PBEsol gives Cr3Si-type Nb₃Si (biaxially strained by -1.5% in the (001) plane) a mean atomic volume of 15.9 Å³ per atom. When unstrained Nb3Si (Pm-3m) is measured, the volume is 18.79 Å³/atom (diffraction). vdW-DF2 gives NbAs₆O₁₂ in R-3 a mean atomic volume of 15.6 Å³ per atom. SevenNet-0 (machine-learned potential) predicts that YScO4 in Cm (+0.5% biaxial strain in the (001) plane) has a mean atomic volume of 12.1 Å³ per atom. SevenNet-l3i5 (machine-learned potential) predicts that Fe₃Al₂Si (iron aluminum silicide) in P-3m1 (biaxially strained by +2% in the (0001) plane) has a mean atomic volume of 11.6 Å³ per atom. PBEsol predicts that SrHOCl in P3m1 has a mean atomic volume of 18.0 Å³ per atom. SCAN+rVV10 gives IrTl₂AsO₈ in Cmmm a mean atomic volume of 12.2 Å³ per atom. HISS gives Hf3PAs in Cmcm a mean atomic volume of 19.3 Å³ per atom. PBEsol+D3 predicts that AsSeBr in P6₃mc has a mean atomic volume of 25.0 Å³ per atom. OFR2 gives TiAgAl3 in P3m1 (at 10 GPa) a mean atomic volume of 16.3 Å³ per atom. r²SCAN predicts that Zr₄AlCdC₂ (zirconium aluminum cadmium carbide) in P-6m2 has a mean atomic volume of 17.9 Å³ per atom. PBEsol predicts that Ba₃PbW₂O₆F₈ in P1 has a mean atomic volume of 15.2 Å³ per atom. MS0 predicts that UAsTe in P4/nmm (biaxially strained by +1.5% in the (001) plane) has a mean atomic volume of 25.2 Å³ per atom. Experiment gives unstrained UAsTe (P4/nmm) a volume of 25.36 Å³/atom (diffraction).